DFT-r2SCAN run on O3 Ru1 Sr1 (I4/mcm) finished: total magnetic moment per atom = 0.40 μB/atom; vs experiment: O3 Ru1 Sr1 (orthorhombic distorted perovskite (GdFeO3 type), Pnma): saturation moment per atom 0.28 μB (high-field magnetization)
LAK run on Mo1 Se2 Te2 W1 (P6̄m2) finished: average electron effective mass = 0.46 m0
SevenNet-l3i5 (machine-learned potential) run on C2 N1 Ta3 W3 (P3) finished: Hill shear modulus = 77.11 GPa, Hill Young's modulus E_H = 209.4 GPa, second-order elastic constant C11 = 330.1 GPa, second-order elastic constant C12 = 194.2 GPa, second-order elastic constant C13 = 207.9 GPa, second-order elastic constant C33 = 331.1 GPa
SCAN run on C1 Mn1 O3 (R3̄c), on the lattice of ZnCO3 finished: largest on-site spin moment = 4.548 Bohr magnetons; vs experiment: unstrained C1 Mn1 O3 (calcite, R-3c): ordered moment 5 μB (for Mn)
revPBE run on I3 Pb1 Tl1 (Pm3̄m), on the lattice of CsPbI3 finished: theoretical E_g^dir = 1.641 eV; vs experiment: unstrained I3 Pb1 Tl1 (Cmcm): band gap 2.25 eV (single crystal)
DFT-PBE run on ZnLa2P2Te (P-6m2), +1.5% biaxial strain in the (0001) plane, other dimensions held finished: theoretical energy gap = 1.28 eV
DFT-r2SCAN run on Ge5 N8 Si1 (Pm), +0.75% biaxial strain in the (001) plane finished: theoretical energy gap = 2.93 eV
DFT-PBEsol run on C1 Hf1 N1 Ti1 (R3m) finished: theoretical energy gap = 0.00 eV
DFT-PBEsol run on Mo1 Si8 Ti2 V1 (C222), +6.75% shear strain between [100] and [001] finished: density of electronic states g(E) within roughly 0.4 eV on either side of the Fermi level = 0.378 states/eV per atom
PBE+D3(BJ) run on Re1 S1 Se3 W1 (P3m1) finished: formation enthalpy = -0.39 eV/atom
DFT-r2SCAN run on Al10P8SbAs (Pm) finished: orientationally averaged effective hole mass (harmonic average) = 0.328 m0
HSE06@PBE run on P2Se3 (Pnma) finished: theoretical energy gap = 0.88 eV
optB88-vdW run on O2 Pb1 Se1 Zr1 (P4/mmm) finished: orientationally averaged effective hole mass (harmonic average) = 0.172 m0
DFT-HSE06 run on HfS2 (Fd-3m) finished: theoretical energy gap = 1.25 eV; vs experiment: HfS2 (P-3m1): band gap 1.96 eV (n-type)
PBE0@PBE run on Mg1 O2 Zn1 (C2/m), at 10 GPa finished: theoretical E_g^dir = 5.475 eV; vs experiment: Mg1 O2 Zn1 (alloy, P63mc): band gap 4.5 eV (film)
DFT-PBE run on Ga2 O5 Ti1 (C2/c), +1.6% uniaxial strain along [010] finished: average electron effective mass = 1.26 m0